First-principles data

pyrite-type GeO$_{2}$, neutral Ge-site vacancy (V$_\text{Ge}$), cell size N$_{atoms}$ = 24 by PBE+D3(BJ) => net spin magnetisation per cell 4 Bohr magnetons, maximum site-projected spin moment 0.255 Bohr magnetons
SnPtS$_{2}$Se$_{2}$ (space group Pm), 2D slab, 1-layer slab by r2SCAN+rVV10 (remark: doubtful) => IP 5.7 eV
Ga$_{2}$AlP$_{3}$ (space group C222), Cd at the Ga position (Cd$_\text{Ga}$) (site 1 of 3), substituted fraction x = 1/8 by PBE => unit-cell edge length a 5.511 Å, b-axis lattice constant 16.75 Å, lattice parameter c 5.516 Å, mean dopant–neighbour distance over the 4 closest atoms 2.533 Å, volumetric strain based on volume per atom 1.750 %
stishovite (SiO2) (space group P42/mnm), neutral Si vacancy, 24-atom cell by r2SCAN (remark: doubtful: the moment doesn't fit the electron count, so bands are partly filled on this k-mesh) => net spin magnetisation per cell 3.795 Bohr magnetons, maximum site-projected spin moment 0.495 Bohr magnetons
RuCuAl$_{4}$ (space group I422), neutral H interstitial defect (H$_\text{i}$), 24-atom cell, chemical potentials of the pure elements by r2SCAN (remark: doubtful: the cells may differ in a second way, such as a distortion that only some of them made, so their differences needn't come from the stated change) => formation enthalpy 0.2 eV
NbWS$_{3}$Te (space group P3m1), neutral Te-site vacancy (V$_\text{Te}$), +0.8% biaxial strain in the (0001) plane of the ordered structure, 24-atom supercell, referenced to the pure elements by rev-vdW-DF2 => formation enthalpy 2.1 eV
ordered Ta$_{0.6}$Nb$_{0.4}$C (space group R$\bar{3}$m), Ti at the Nb position (Ti$_\text{Nb}$), substituted fraction x = 1/8 by r2SCAN => electronic DOS in a window of about ±0.4 eV centered on the Fermi energy 0.317 states/eV per atom
ordered Ga$_{0.6}$Al$_{0.4}$Sb, film, in (11$\bar{2}$0) orientation,, roughly 9 Å in thickness, a {110} face of the cubic parent, outermost antimony substituted with phosphorus by PBE => electron affinity (EA) 4.5 eV
V$_{2}$AlC MAX phase (10$\bar{1}$0) surface, film thickness 5.0 Å by MACE-MPA-0 (machine-learned potential) => specific surface energy 2.9 J m⁻²
YGaAl$_{2}$N$_{4}$ (010) surface (space group C2/m), film thickness 6.1 Å by HSE06 => calculated E$_{g}$^dir 2.090 eV
KNaTe (001) surface (space group Pnma), film thickness 4.7 Å by PBE+D4 (remark: doubtful: it includes the strain energy of another functional's geometry) => specific surface energy 0.3 J m⁻²
CoNiCu (110) surface (space group Imm2), film thickness 10.1 Å by r2SCAN => magnetic moment 0.8 μB/atom
TiO$_{2}$, film, in (001) orientation,, ≈9 Å thick, O → Se substitution at the outermost O sites by LDA => mean NN distance 1.950 Å, distance between the outermost atomic planes 9.482 Å, minimum distance d$_{min}$ from a substitution site to any atom in the rest of the slab 2.293 Å
InSe (space group R3m), 2D slab, 2 monolayers by LDA => cleavage energy 0.2 J m⁻²
WP (space group I41md), (100) surface, 4.8 Å film by r2SCAN => workfunction 4.9 eV
L10 NiFe (110) surface (space group P4/mmm), film thickness 8.7 Å by LDA => workfunction 4.6 eV
Sn$_{2}$CGe (space group Cm) by PBE => electronic DOS in a window of about ±0.4 eV centered on the Fermi energy 0.134 states/eV per atom
C14 Laves phase ZrRe$_{2}$, neutral Zr-site vacancy (V$_\text{Zr}$), 36-atom supercell, Zr-rich conditions by PET-MAD-S 1.6 (machine-learned potential) => formation enthalpy 3.8 eV
TaWAl$_{10}$ (space group P312), neutral Ta-on-Al antisite defect (Ta$_\text{Al}$) (site 2 of 5), 36-atom cell, chemical potentials of the pure elements by MS2 (remark: doubtful: it includes the strain energy of another functional's geometry) => formation enthalpy -0.4 eV
Ge$_{2}$SiN$_{4}$ (space group Pm), Al at the Ge position (Al$_\text{Ge}$) (site 3 of 4), substituted fraction x = 1/12 by HSE06 => calculated largest gap near E$_{F}$ 3.439 eV, calculated gap between the highest occupied and lowest unoccupied levels 0.000 eV, net spin magnetisation per cell 1 Bohr magnetons, maximum site-projected spin moment 0.335 Bohr magnetons
CaHgGeSb$_{2}$ (space group P$\bar{6}$m2) by r2SCAN => electronic DOS in a window of about ±0.4 eV centered on the Fermi energy 0.503 states/eV per atom
ordered KBr$_{0.5}$I$_{0.5}$ (110) surface (space group P4/mmm), film thickness 5.9 Å by PBE => IP 5.3 eV
zinc-blende GaP (110) surface, film thickness 3.8 Å by MS2 => IP 5.8 eV; vs experimental value: ionisation energy = 6.01 eV ((110) face)
orthorhombic CuSe$_{2}$ (100) surface, film thickness 10.1 Å by revPBE (remark: doubtful: it includes the strain energy of another functional's geometry) => specific surface energy 0.3 J m⁻²
BiSbSeTe$_{2}$ (space group Cm) by r2SCAN => calculated E$_{g}$ 0.6 eV
CuPt-ordered InGaP2 (space group R3m), (11-20) surface, 6.1 Å film by PBEsol+D3(BJ) => electron affinity (EA) 4.8 eV
Hf$_{3}$C$_{2}$N (001) surface (space group I4/mmm), film thickness 13.7 Å by PBEsol => specific surface energy 2.0 J m⁻²
Ga$_{2}$AlP$_{2}$Sb (space group P3m1) by HSE06 => calculated E$_{g}$^dir 0.478 eV
CsRb$_{2}$Ga$_{9}$ (space group I$\bar{4}$m2) by PBEsol (remark: doubtful: the k-points may have missed a band edge, or a crossing of bands) => calculated E$_{g}$ 0.2 eV
Pt2Co2Cu11Ni (space group I4/mmm) by PET-OMat-S (machine-learned potential) => transverse wave speed c$_{T}$ in a polycrystalline solid 2.299 km/s, θ$_{D}$ from elastic constants 334.2 K
HfTaNbC$_{3}$ (space group Imm2) by PET-MAD-S 1.6 (machine-learned potential) => polycrystalline shear modulus in the Voigt-Reuss-Hill approximation 168.0 GPa, Young's modulus (Voigt–Reuss–Hill average) 413.9 GPa
ThCr2Si2-type ScCo$_{2}$Si$_{2}$ (100) surface, film thickness 3.7 Å by PBE => workfunction 4.5 eV